Computed values

When SnSi2CGe2 (Cm) is calculated with PET-MAD-S 1.6 (machine-learned potential), the bulk modulus is 92 GPa. When a (001) slab of rock-salt rubidium fluoride (slab thickness = 11.5 Å) is calculated with PBEsol, the surface energy is 0.24 J/m2. When TiTaSi2 (R-3m) is calculated with PBE, the volume is 16.8 Å³/atom. We ran LAK on a (10-10) slab of wurtzite cadmium selenide (P6_3mc) (slab thickness = 14.8 Å) and found that its calculated band gap is 1.77 eV. As measured, bulk CdSe (P63mc) has a band gap of 1.7 eV (bulk). We ran rigid-ion Morse (force field) on a (11-20) slab of h-magnesium oxide (slab thickness = 3.5 Å) and found that its surface energy is 1.14 J/m2. As measured, MgO (Fm-3m) has a surface energy of 1.2 J/m² (single crystal, solid-vapour). We ran WC on the neutral cobalt self-interstitial (Co_i) in CoNiSi4 (R-3m) (24 atoms/cell) and found that its density of states within about 0.4 eV of the Fermi level is 0.217 states/eV per atom. When Ga4PAs3 (Cm) is calculated with PBEsol, the calculated widest gap near the Fermi level is 0.706 eV and the calculated gap between filled and empty levels is 0.706 eV. Experiment gives Ga4PAs3 (alloy, F-43m) a band gap of 1.72 eV (film, photoluminescence). When ZrHf3O8 (Cmmm) is calculated with r2SCAN, the formation energy is -3.74 eV/atom. When indium incorporated on the tungsten sublattice (In_W) (site 3 of 4) in W4S5Se3 (Pm) (25% In doping) is calculated with PBEsol, the calculated gap between filled and empty levels is 0.000 eV. We ran PBEsol on a neutral vacant oxygen site (Va_O) in anatase titanium dioxide (I4_1/amd) (30-atom host supercell, O-rich regime) and found that its formation energy is 5.04 eV. When a neutral vacant calcium site (Va_Ca) in CaMg4O5 (R-3m) (40 atoms/cell) is calculated with LDA (remark: doubtful: the moment doesn't fit the electron count, so bands are partly filled on this k-mesh), the net spin moment of the cell is 1.854 μB and the largest spin moment on one atom is 0.202 μB. We ran PBEsol on palladium incorporated on the nickel sublattice (Pd_Ni) in L10 CuNi (1/16 substitution) (remark: doubtful) and found that its density of states within about 0.4 eV of the Fermi level is 1.105 states/eV per atom. When a (100) slab of PbSnSe2 (P4/nmm) (slab thickness = 8.7 Å) is calculated with SCAN, the electron affinity is 3.63 eV. We ran BLYP on a (11-20) slab of MgCdSSe (P3m1) (slab thickness = 4.2 Å) and found that its calculated smallest direct gap is 3.010 eV. When gold incorporated on the nickel sublattice (Au_Ni) (site 1 of 2) in CoNi3Si8 (Cmmm) (1/6 substitution) is calculated with PBE (remark: doubtful: it includes the strain energy of another functional's geometry), the substitution energy is 2.39 eV. When Zr2GeSi3 (C2/m) is calculated with PBE, the lattice constant a is 14.86 Å, the lattice constant b is 3.733 Å, the lattice constant c is 7.437 Å, the density is 5.463 g/cm³, the mean distance to the nearest neighbour is 2.587 Å and the β of the conventional cell is 90.00 °. When a (110) slab of monoclinic cobalt monogermanide (slab thickness = 10.6 Å) is calculated with LDA, the work function is 4.90 eV. When a (11-20) slab of InAlN2 (R-3m) (slab thickness = 7.7 Å) is calculated with LDA, the work function is 4.65 eV. When a (11-20) slab of InAlPAs (R3m) (slab thickness = 12.2 Å) is calculated with PBEsol, the ionization potential is 5.16 eV. When molybdenum monocarbide (F-43m) is calculated with PET-MAD-S 1.6 (machine-learned potential), the volume is 12.8 Å³/atom. When the (010) surface of Al2Cu (Cmcm) (11.7 Å film) is calculated with PBEsol (remark: doubtful), the density of states within about 0.2 eV of the Fermi level is 0.385 states/eV per atom. We ran PBE on a (100) slab of GeSc2Te4 (I-4m2) (slab thickness = 5.9 Å) and found that its mean distance to the nearest neighbour is 2.783 Å, its distance between the film's outermost nuclei is 3.758 Å and its shortest distance between two atoms is 2.752 Å. We ran PBEsol on a (11-20) slab of SnGeSeTe (R3m) (slab thickness = 8.4 Å) and found that its mean distance to the nearest neighbour is 2.679 Å, its distance between the film's outermost nuclei is 6.448 Å and its shortest distance between two atoms is 2.584 Å. We ran RPBE on Ta4Nb2N3 (Cm) and found that its density of states within about 0.4 eV of the Fermi level is 0.379 states/eV per atom.